La2Sn2O7 (space group Fd-3m), -2% uniaxial strain along [001] by PBE0 -> computed E_g^dir 5.114 eV; vs experiment: unstrained La2Sn2O7 (pyrochlore, Fd-3m): band gap 4.5 eV
hexagonal RbTe (space group P-62m, hexagonal), at 1 GPa by LC-ωPBE -> computed E_g^dir 6.686 eV
trigonal AuAgCl6 (space group P312, trigonal) by ωB97X (remark: doubtful) -> computed E_g^dir 5.706 eV
orthorhombic CaZrO3 (space group Pnma, orthorhombic), at 8 GPa by evGW0@r2SCAN -> computed E_g^dir 6.188 eV
alpha-CdSO4 by r²SCAN -> computed E_g^dir 4.276 eV
rhombohedral Mg3Pb5S8 (space group R3m, rhombohedral) by LDA -> computed E_g^dir 1.127 eV
FrLi3S2 (space group P-3m1) by PBEsol -> computed E_g^dir 2.706 eV
BiSbTe3, sheet, +4% uniaxial strain along a shortest lattice vector, other dimensions held by HSEsol -> computed E_g^dir 1.240 eV
LuInOSe2 (space group P4/nmm) by PBEsol+D3(BJ) -> computed E_g^dir 0.501 eV
PbCdF4 (space group P4/mmm) by LDA+U -> computed E_g^dir 3.431 eV
tetragonal CSe2 (space group P4_2/mnm, tetragonal) by HSE06+D3 -> computed E_g^dir 3.193 eV
cubic AlN (space group F-43m, cubic), at 9 GPa by HSE06 -> computed E_g^dir 5.984 eV; vs experiment: AlN (F-43m): smallest direct gap 5.93 eV (film, spectroscopic ellipsometry)
tetragonal Sr2AlNbO6 (space group P4/mmm, tetragonal), +2% uniaxial strain along [001] by HSE12 -> computed E_g^dir 3.019 eV
monoclinic Ga2AlN3 (space group Cm, monoclinic), Cm order with 50% unlike pairs by LDA -> computed E_g^dir 2.752 eV; vs experiment: Ga2AlN3 (alloy, P63mc): band gap 4.09 eV (film, photoluminescence peak)
rhombohedral CsCN (space group R3m, rhombohedral) by HSE06 -> computed E_g^dir 7.120 eV, harmonic mean of the directional hole effective masses 2.237 m_0
orthorhombic Th4N2Bi2SO (space group C222, orthorhombic) by sX-LDA -> computed E_g^dir 0.302 eV, median energy of optical excitations 2.613 eV
trigonal Li3AcSb2 (space group P-3m1, trigonal) by HSE06 -> computed E_g^dir 1.214 eV, harmonic mean of the directional hole effective masses 0.283 m_0
monoclinic C10H2I2O2S2 (space group P2_1/c, monoclinic), at 1.5 GPa by HSE12 -> computed E_g^dir 1.587 eV, harmonic mean of the directional hole effective masses 1.048 m_0
SrHOCl (space group P63mc), +2.25% biaxial strain in the (11-20) plane, other dimensions held by HSE06 -> computed E_g^dir 6.366 eV, harmonic mean of the directional hole effective masses 1.922 m_0, energy relative to the unstrained structure 4.068 meV/atom, half-trace of the in-plane stress tensor (compression negative) 1.649 GPa
monoclinic C2H6Hg (space group P2_1/c, monoclinic) by HSE06+D3 -> computed E_g^dir 5.380 eV
orthorhombic BeCd2SSe2 (space group Imm2, orthorhombic) by HSE06 -> computed E_g^dir 2.043 eV
monoclinic Mg3CdPbSeTe4 (space group Cm, monoclinic) by HSE06 -> computed E_g^dir 2.432 eV
trigonal GeSc4Se7 (space group P-3m1, trigonal), +0.75% uniaxial strain along [11-20] by M08-HX -> computed E_g^dir 4.040 eV
orthorhombic Cu2SnTe3 (space group Imm2, orthorhombic), +1% biaxial strain in the (010) plane by HISS (remark: doubtful) -> computed E_g^dir 0.584 eV
LiZrRhPb (space group F-43m) by rVV10 -> computed E_g^dir 1.662 eV
wurtzstannite Cu2HgGeS4, at 12 GPa by HSE06 -> computed E_g^dir 1.695 eV; vs experiment: Cu2HgGeS4 (high-temperature orthorhombic, Pmn21) at ambient pressure: band gap 1.6 eV
cubic RhBiSe (space group P2_13, cubic), +1% biaxial strain in the (111) plane by sX-LDA -> computed E_g^dir 0.811 eV
monoclinic C6H9AlF3NO (space group P2_1/c, monoclinic) by HSE06+D3(BJ) -> computed E_g^dir 4.884 eV
YCuGeS3 (space group P21/m), on the lattice of YCuSnS3 by r²SCAN -> computed E_g^dir 1.337 eV
rhombohedral CaZnCdSeO6 (space group R3, rhombohedral), on the lattice of CaZnCdTeO6 by HSE06 (remark: doubtful: a control may not isolate what it is meant to, or may not be quite as described) -> computed E_g^dir 2.964 eV
triclinic H3Se2 (space group P1, triclinic), at 1 GPa by HSE06+D3 -> computed E_g^dir 3.897 eV
tetragonal Hg2BeSTe2 (space group I-4m2, tetragonal) by LDA (remark: doubtful: the gap is so narrow that the bands may be crossed or inverted) -> computed E_g^dir 0.096 eV